Calculated properties

formula, space group, system, functional, remark, result, observed
orthorhombic W₃Mo₅, Imm2, -, DFT (PBEsol), -, elastic Debye temperature 422.1 K, -
monoclinic Ti₂AsPSe₈, C2/m, -, r2SCAN+D3(BJ), -, volume 22.3 Å³ per atom, -
monoclinic Mn₄PAs₃, Pm, +3.6% uniaxial strain along [001], hybrid DFT (HSE06), -, density of states within about 0.2 eV of the Fermi level 0.389 states/eV per atom; spin polarisation near the Fermi level -16.07 %; largest spin moment on one atom 3.297 μB, -
cubic CoNiSn, F4̄3m, -, DFT (PBEsol), not the ground state, volume 15.3 Å³ per atom, CoNiSn (P63/mmc): volume 12.76 Å³/atom (diffraction)